First-principles data

According to PBE, a (11-20) slab of ordered Mg₀.₅Zn₀.₅O [P3m1] (9.8-Å-thick slab) has an electron affinity χ of 3.25 eV. At the MS2 level, a (110) slab of monoclinic NaOH [P2₁/m] (9.4-Å-thick slab) shows an electron affinity χ of 1.22 eV. According to WC, a (110) slab of zinc-blende CdS (14.4-Å-thick slab) has an electron affinity χ of 4.61 eV. In experiments on CdS (P63mc), the electron affinity is 4.5 eV (approximate value). According to PBE, a (001) slab of scandium aluminum nitride (Sc₂AlN₃) [Immm] (9.2-Å-thick slab) has an electron affinity χ of 2.38 eV. According to PBE+D3(BJ), a free-standing 2D crystal of MoSeS [Pm] (1 ML) has an electron affinity χ of 3.95 eV. According to PBE, a (010) slab of Cs₃OCl [Pnma] (6.7-Å-thick slab) has an electron affinity χ of 1.18 eV. At the PBE level, a (100) slab of ordered Hf₀.₅Ti₀.₅O₂ [P-42₁m] (4.8-Å-thick slab) shows an electron affinity χ of 4.15 eV. At the PBEsol level, the (010) surface of Pb3S2Se [Immm] (12.0 Å film) shows an electron affinity χ of 3.43 eV. According to vdW-DF-cx, a free-standing 2D crystal of 2H-WTe₂ (2-layer-thick film) has an electron affinity χ of 3.84 eV. According to PBE, a (010) slab of LiSbSe₂ [Cm] (5.6-Å-thick slab) has an electron affinity χ of 4.57 eV. At the rev-vdW-DF2 level, a free-standing 2D crystal of lead selenide (PbSe) [Cmcm] (3-layer-thick film) shows an electron affinity χ of 3.67 eV. When PbSe (Fm-3m) is measured, the electron affinity is 4.2 eV. According to PBE+D4, a (010) slab of In₃Al₂NAs₄ [R3m] (6.0-Å-thick slab) has an electron affinity χ of 4.58 eV. According to PBEsol, a (100) slab of ordered Sn₀.₅Ge₀.₅O₂ [Cmmm] (12.9-Å-thick slab) has an electron affinity χ of 7.18 eV. At the r2SCAN level, a (001) slab of rock-salt NaBr (6.0-Å-thick slab) shows an electron affinity χ of 1.75 eV. Measurements on NaBr (Fm-3m) find an electron affinity of 0.4 eV (experimental parameter quoted from the review by Poole et al.). At the PBE level, a (0001) slab of corundum-type In₂O₃ [R-3c] (9.7-Å-thick slab) shows an electron affinity χ of 5.01 eV. In experiments on In2O3 (Ia-3), the electron affinity is 4.3 eV. At the HSE06@PBE level, a (110) slab of ordered Hf₀.₅Zr₀.₅O₂ [I4₁/a] (5.4-Å-thick slab) shows an electron affinity χ of 1.66 eV.